First-principles data

VAu₂ [Immm] / r²SCAN (remark: without LO-TO splitting) / maximum zone-center phonon frequency (no LO-TO splitting) 198 1/cm
RbErZnTe₃ [Cmcm] / r2SCAN+rVV10 (remark: without LO-TO splitting) / maximum zone-center phonon frequency (no LO-TO splitting) 190 1/cm
zinc-blende BePo / r²SCAN (remark: without LO-TO splitting) / maximum zone-center phonon frequency (no LO-TO splitting) 426 1/cm
SrErCuS₃ [Cmcm] / r²SCAN (remark: without LO-TO splitting) / maximum zone-center phonon frequency (no LO-TO splitting) 309 1/cm
YBi₂O₄I [P4/mmm] / r²SCAN (remark: without LO-TO splitting) / maximum zone-center phonon frequency (no LO-TO splitting) 534 1/cm
SnGeS2 [Pmn21] / r2SCAN+rVV10 (remark: without LO-TO splitting) / maximum zone-center phonon frequency (no LO-TO splitting) 319 1/cm
La₄MnOS₆ [P6₃mc] / r²SCAN (remark: without LO-TO splitting) / maximum zone-center phonon frequency (no LO-TO splitting) 377 1/cm
Sr3NiIrO6 [R-3c] / PBEsol+U (remark: without LO-TO splitting) / maximum zone-center phonon frequency (no LO-TO splitting) 645 1/cm
Zn₂GaCr₃Se₈ [R3̄m] / r²SCAN (remark: without LO-TO splitting) / maximum zone-center phonon frequency (no LO-TO splitting) 293 1/cm
HfTeS₄ [P2/m] / r2SCAN+rVV10 (remark: has imaginary modes; without LO-TO splitting) / maximum zone-center phonon frequency (no LO-TO splitting) 323 1/cm
ZnH₄C₄O₄ [C2] / r²SCAN (remark: without LO-TO splitting) / maximum zone-center phonon frequency (no LO-TO splitting) 3106 1/cm
Sn2P2S6 [Pc] / r2SCAN+rVV10 (remark: without LO-TO splitting) / maximum zone-center phonon frequency (no LO-TO splitting) 601 1/cm
Ca₂V₃O₈ [P6₃] / r2SCAN+U (remark: without LO-TO splitting) / maximum zone-center phonon frequency (no LO-TO splitting) 763 1/cm
alpha-Cu3V2O8 [P-1] / r²SCAN (remark: without LO-TO splitting) / maximum zone-center phonon frequency (no LO-TO splitting) 900 1/cm
In₂S₃ [Cc] / r2SCAN+rVV10 (remark: without LO-TO splitting) / maximum zone-center phonon frequency (no LO-TO splitting) 355 1/cm [observed: In2S3 (beta, I41/amd): highest zone-centre phonon = 368 cm⁻¹ (300 K, Raman)]
Cu₂CoF₆ [C2/m] / r2SCAN+U (remark: without LO-TO splitting) / maximum zone-center phonon frequency (no LO-TO splitting) 620 1/cm
half-Heusler YAuSn / r²SCAN (remark: without LO-TO splitting) / maximum zone-center phonon frequency (no LO-TO splitting) 166 1/cm
Ta₂GaC MAX phase / r²SCAN (remark: without LO-TO splitting) / maximum zone-center phonon frequency (no LO-TO splitting) 668 1/cm
MgHfO₃ [Pnma] / r²SCAN (remark: has imaginary modes; without LO-TO splitting) / maximum zone-center phonon frequency (no LO-TO splitting) 769 1/cm
double perovskite Sr₂CoUO₆ / r2SCAN+U (remark: without LO-TO splitting) / maximum zone-center phonon frequency (no LO-TO splitting) 727 1/cm
SrSeF₆ [R3̄m] / r²SCAN (remark: has imaginary modes; without LO-TO splitting) / maximum zone-center phonon frequency (no LO-TO splitting) 566 1/cm
AgCu₂TeO₆ [C2/c] / r²SCAN (remark: has imaginary modes; without LO-TO splitting) / maximum zone-center phonon frequency (no LO-TO splitting) 678 1/cm
Pt₅SnP [P4/mmm] / r²SCAN (remark: without LO-TO splitting) / maximum zone-center phonon frequency (no LO-TO splitting) 345 1/cm
CaZrO₃ [R3̄] / r²SCAN (remark: without LO-TO splitting) / maximum zone-center phonon frequency (no LO-TO splitting) 654 1/cm